First-principles data

With HSE, we obtain for SrAl4O7 (space group C2/c) a calculated direct gap Eg^dir of 5.55 eV. Measurements on SrAl4O7 (C2/c) find an optical gap of 5.11 eV (powder, doped with 15% Dy3+, combustion synthesis, UV absorption).
Calculations on Cu2CdSnSe2S2 (space group C2) with HSE yield a calculated direct gap Eg^dir of 0.95 eV, a calculated band gap with SOC of 0.92 eV, a ρ of 5.21 g/cm3 and a decomposition energy (negative if stable) of 3 meV atom⁻¹.
Calculations on Mg2SiO4 (space group P-3m1) with HSE yield a calculated direct gap Eg^dir of 6.67 eV. Experiment gives Mg2SiO4 (Pnma) an optical gap of 8.4 eV (optical absorption and reflectivity).
With HSE, we obtain for CaTeO4 (space group Pbcn) a calculated direct gap Eg^dir of 4.49 eV, a calculated band gap with SOC of 4.49 eV, a ρ of 4.62 g/cm3 and a decomposition energy (negative if stable) of -68 meV atom⁻¹.
Calculations on Cu2ZnGeTe2S2 (space group C2) with HSE yield a calculated direct gap Eg^dir of 1.10 eV, a ρ of 5.31 g/cm3 and a decomposition energy (negative if stable) of 46 meV atom⁻¹.
With r2SCAN+rVV10, we obtain for As2SO6 (space group P21212) a calculated direct gap Eg^dir of 5.07 eV.
With HSE, we obtain for RbHg3Br7 (space group C2/m) a calculated direct gap Eg^dir of 2.89 eV.
With HSE06+D3, we obtain for CsSeH (space group R3m) a calculated direct gap Eg^dir of 3.76 eV, a ρ of 3.77 g/cm3 and a decomposition energy (negative if stable) of 36 meV atom⁻¹.
With HSE, we obtain for Li5YS4 (space group Immm) a calculated direct gap Eg^dir of 3.50 eV.
Calculations on HgBeSe2 (space group I-42d) with HSE yield a calculated direct gap Eg^dir of 1.86 eV.
With HSE, we obtain for Sb2TeSe2 (space group R-3m) a calculated direct gap Eg^dir of 0.76 eV.
With HSE, we obtain for Mg2ZnTe3 (space group Cc) a calculated direct gap Eg^dir of 2.93 eV.
Calculations on In2GeS (space group I-42d) with HSE yield a calculated direct gap Eg^dir of 0.69 eV and a calculated band gap with SOC of 0.67 eV.
With r²SCAN, we obtain for scheelite-type KReO4 a calculated direct gap Eg^dir of 4.59 eV.
Calculations on stannite-type CuZn2InS4 with HSE06+D3 yield a calculated direct gap Eg^dir of 2.20 eV, a ρ of 4.55 g/cm3 and a decomposition energy (negative if stable) of 3 meV atom⁻¹.
With HSE, we obtain for BaCuScS3 (space group Cmcm) a calculated direct gap Eg^dir of 1.99 eV. Measurements on it find a band gap of 2.06 eV (powder, diffuse reflection spectroscopy).